First-principles data

compound, symmetry, system, functional, result, experimental value
monoclinic SnCdPb6Se8, P2/m, uniaxial strain ε = -1.5% along [100], HSE, a-axis lattice constant 7.363 Å; b-axis lattice constant 4.325 Å; lattice constant c 14.33 Å; density ρ 7.772 g/cm³; mean nearest-neighbour distance 2.981 Å; shortest Se–X distance (X in the first shell) 2.892 Å, -
hexagonal ReUB3, P63/mmc, uniaxial strain ε = +2.4% along [11-20], r²SCAN, a-axis lattice constant 5.076 Å; lattice constant c 5.074 Å; density ρ 13.21 g/cm³; mean nearest-neighbour distance 2.014 Å; shortest B–X distance (X in the first shell) 1.730 Å; longest B–neighbour distance in the first coordination sphere 1.745 Å, "unstrained ReUB3 (P63/mmc): a = 5.083, c = 5.095 Å (diffraction)"
hexagonal dilithium peroxide, -, relaxed from P63/mmc, r²SCAN, a-axis lattice constant 3.105 Å; lattice constant c 7.580 Å; density ρ 2.408 g/cm³; mean nearest-neighbour distance 1.786 Å; min. NN distance for Li 1.951 Å, "a = 3.142, c = 7.65 Å (experimental geometry quoted from Föppl), density = 2.36 g/cm³ (given as specific gravity)"
trigonal Pt2Sn2TaSe10, P-3m1, uniaxial strain ε = +0.8% along [1-100], r2SCAN+D3(BJ), a-axis lattice constant 3.739 Å; lattice constant c 29.27 Å; density ρ 7.526 g/cm³; mean nearest-neighbour distance 2.605 Å; shortest Sn–X distance (X in the first shell) 2.683 Å; longest Sn–neighbour distance in the first coordination sphere 2.693 Å, -
monoclinic Al8Au2PdZnY4, Cm, uniaxial strain ε = -1.5% along [001], r²SCAN, a-axis lattice constant 8.765 Å; b-axis lattice constant 13.64 Å; lattice constant c 5.496 Å; density ρ 6.231 g/cm³; mean nearest-neighbour distance 2.703 Å; shortest Zn–X distance (X in the first shell) 2.700 Å, -
hexagonal CuUGe, P-6m2, -, GGA-PBEsol, a-axis lattice constant 4.087 Å; lattice constant c 3.788 Å; density ρ 11.34 g/cm³; mean nearest-neighbour distance 2.582 Å, -
monoclinic Al2Ga3N4Sb, Cm, "(001) biaxial strain, ε = +2%", GGA-PBEsol, a-axis lattice constant 11.35 Å; b-axis lattice constant 3.292 Å; lattice constant c 8.404 Å; density ρ 5.426 g/cm³; mean nearest-neighbour distance 2.021 Å; shortest N–X distance (X in the first shell) 1.945 Å, -
triclinic C12H10Cl2ZnN2O4, P-1, -, HSE06+D3, a-axis lattice constant 3.607 Å; b-axis lattice constant 6.590 Å; lattice constant c 14.02 Å; density ρ 1.951 g/cm³; mean nearest-neighbour distance 1.253 Å, -
Zn3In2Se6, R3, +1.5% uniaxial strain along [11-20], HSE, a-axis lattice constant 7.035 Å; lattice constant c 19.98 Å; density ρ 5.181 g/cm³; mean nearest-neighbour distance 2.486 Å; shortest Se–X distance (X in the first shell) 2.409 Å; longest Se–neighbour distance in the first coordination sphere 2.639 Å, -
tetragonal PtW8, I4/mmm, -, r²SCAN, a-axis lattice constant 9.444 Å; lattice constant c 3.226 Å; density ρ 19.23 g/cm³; mean nearest-neighbour distance 2.717 Å; shortest W–X distance (X in the first shell) 2.677 Å; longest W–neighbour distance in the first coordination sphere 3.226 Å, -
SnCdSeTe, -, 2D sheet, r²SCAN, a-axis lattice constant 4.411 Å; mean nearest-neighbour distance 2.769 Å; thickness excluding van der Waals radii 5.096 Å; shortest Te–X distance (X in the first shell) 2.712 Å; longest Te–neighbour distance in the first coordination sphere 2.712 Å, -
orthorhombic Cu3Pt2Co, Pmmm, "(001) biaxial strain, ε = +1%", GGA-PBEsol, a-axis lattice constant 2.703 Å; b-axis lattice constant 3.598 Å; lattice constant c 7.845 Å; density ρ 13.93 g/cm³; mean nearest-neighbour distance 2.550 Å; shortest Cu–X distance (X in the first shell) 2.480 Å, -
trigonal Mo3TiS6Te2, P3m1, -, r2SCAN+D3(BJ), a-axis lattice constant 3.297 Å; lattice constant c 25.18 Å; density ρ 5.487 g/cm³; mean nearest-neighbour distance 2.466 Å; shortest Te–X distance (X in the first shell) 2.702 Å; longest Te–neighbour distance in the first coordination sphere 2.707 Å, -
tetragonal AlCr, P4/nmm, -, r²SCAN, a-axis lattice constant 2.974 Å; lattice constant c 5.818 Å; density ρ 5.098 g/cm³; mean nearest-neighbour distance 2.492 Å, -
BSiSbN4, R3, -, HSE, a-axis lattice constant 4.838 Å; lattice constant c 15.01 Å; density ρ 3.547 g/cm³; mean nearest-neighbour distance 1.552 Å, -
cinnabar-type cadmium(II) telluride, -, -, GGA-PBEsol, a-axis lattice constant 4.508 Å; lattice constant c 10.24 Å; density ρ 6.632 g/cm³; mean nearest-neighbour distance 2.825 Å; shortest Cd–X distance (X in the first shell) 2.825 Å; longest Cd–neighbour distance in the first coordination sphere 2.830 Å, CdTe (F-43m): density = 5.849 g/cm³
triclinic Ag3Te6BrCl2, P1, -, GGA-PBEsol, a-axis lattice constant 6.293 Å; b-axis lattice constant 6.676 Å; lattice constant c 8.776 Å; density ρ 6.069 g/cm³; mean nearest-neighbour distance 2.749 Å; shortest Cl–X distance (X in the first shell) 2.825 Å, -
tetragonal tetraiodomethane (CI4), I-42m, uniaxial strain ε = +0.8% along [110], HSE06+D3, a-axis lattice constant 6.482 Å; lattice constant c 9.742 Å; density ρ 4.217 g/cm³; mean nearest-neighbour distance 2.151 Å; shortest I–X distance (X in the first shell) 2.151 Å; longest I–neighbour distance in the first coordination sphere 2.151 Å, "unstrained CI4 (I-42m): a = 6.409, c = 9.558 Å; unstrained CI4 (cubic): density = 4.34 g/cm³ (293 K)"
tetragonal GaAlIn2Ni12, I4/mmm, -, GGA-PBEsol, a-axis lattice constant 5.121 Å; lattice constant c 14.30 Å; density ρ 9.127 g/cm³; mean nearest-neighbour distance 2.492 Å, -
tetragonal InAg2SbSe4, I-4m2, "(001) biaxial strain, ε = -0.5%", r²SCAN, a-axis lattice constant 5.627 Å; lattice constant c 11.60 Å; density ρ 6.946 g/cm³; mean nearest-neighbour distance 2.809 Å; shortest Ag–X distance (X in the first shell) 2.814 Å; longest Ag–neighbour distance in the first coordination sphere 3.001 Å, -
tetragonal calcium molybdenum oxide (CaMoO4), I41/a, under 16 GPa pressure, HSE, a-axis lattice constant 5.035 Å; lattice constant c 10.76 Å; density ρ 4.869 g/cm³; mean nearest-neighbour distance 1.849 Å; average nearest-neighbor distance at the 8-coordinate Ca site 2.330 Å, "CaMoO4 (I41/a) at ambient pressure: a = 5.23, c = 11.44 Å, density = 4.25 g/cm³"
monoclinic Sn2GeSe3, C2/c, -, r²SCAN, a-axis lattice constant 7.262 Å; b-axis lattice constant 12.47 Å; lattice constant c 7.202 Å; density ρ 5.898 g/cm³; mean nearest-neighbour distance 2.840 Å; lattice angle β of the conventional cell 109.1 degrees, -
hexagonal trinickel nitride, -, -, r²SCAN, a-axis lattice constant 4.572 Å; lattice constant c 4.241 Å; density ρ 8.221 g/cm³; mean nearest-neighbour distance 1.865 Å; shortest Ni–X distance (X in the first shell) 1.865 Å; longest Ni–neighbour distance in the first coordination sphere 1.865 Å, "a = 4.62, c = 4.3 Å (hexagonal, recovered from 20 GPa and 2000 K, electron diffraction); Ni3N (hexagonal, P6322): density = 7.66 g/cm³"
rhombohedral MgBaSeSO8, R3, under 7.5 GPa pressure, HSE, a-axis lattice constant 4.853 Å; lattice constant c 21.19 Å; density ρ 4.617 g/cm³; mean nearest-neighbour distance 1.693 Å; shortest Se–X distance (X in the first shell) 1.628 Å; longest Se–neighbour distance in the first coordination sphere 1.640 Å, -
orthorhombic AuCaSrN, Cmcm, -, r²SCAN, a-axis lattice constant 3.700 Å; b-axis lattice constant 18.98 Å; lattice constant c 4.937 Å; density ρ 6.488 g/cm³; mean nearest-neighbour distance 2.585 Å, -
cubic Y4C3, I-43d, under 3 GPa pressure, HSE, a-axis lattice constant 7.769 Å; density ρ 5.548 g/cm³; mean nearest-neighbour distance 2.415 Å; shortest Y–X distance (X in the first shell) 2.415 Å; longest Y–neighbour distance in the first coordination sphere 2.415 Å; relative change in volume ΔV/V_0 -3.251 %, -
rhombohedral Cu3Ni5, R-3m, -, GGA-PBEsol, a-axis lattice constant 4.938 Å; lattice constant c 12.14 Å; density ρ 9.412 g/cm³; mean nearest-neighbour distance 2.469 Å, -
rhombohedral Ge3AsO4F3, R3, under 4 GPa pressure, r²SCAN, a-axis lattice constant 11.01 Å; lattice constant c 4.486 Å; density ρ 4.380 g/cm³; mean nearest-neighbour distance 1.797 Å; shortest As–X distance (X in the first shell) 1.688 Å; longest As–neighbour distance in the first coordination sphere 1.691 Å, -
Li2O, Pnma, -, r²SCAN, a-axis lattice constant 5.044 Å; b-axis lattice constant 3.096 Å; lattice constant c 5.821 Å; density ρ 2.183 g/cm³; mean nearest-neighbour distance 1.943 Å, Li2O (Fm-3m): density = 2.023 g/cm³
monoclinic VNbO5, Cc, -, r²SCAN, a-axis lattice constant 12.36 Å; b-axis lattice constant 4.780 Å; lattice constant c 5.502 Å; density ρ 4.728 g/cm³; mean nearest-neighbour distance 1.775 Å; lattice angle β of the conventional cell 104.6 degrees, -
tetragonal Au5Ta, P4/mmm, -, GGA-PBEsol, a-axis lattice constant 2.917 Å; lattice constant c 11.98 Å; density ρ 18.98 g/cm³; mean nearest-neighbour distance 2.853 Å, -
orthorhombic antiperovskite Sr3SiO, -, "(001) biaxial strain, ε = -2.4%", r²SCAN, a-axis lattice constant 6.981 Å; b-axis lattice constant 9.866 Å; lattice constant c 7.241 Å; density ρ 4.088 g/cm³; mean nearest-neighbour distance 2.649 Å; shortest Si–X distance (X in the first shell) 3.164 Å, "Sr3SiO (Pnma): a = 7.117 Å (structure determination, on the paper's own axes)"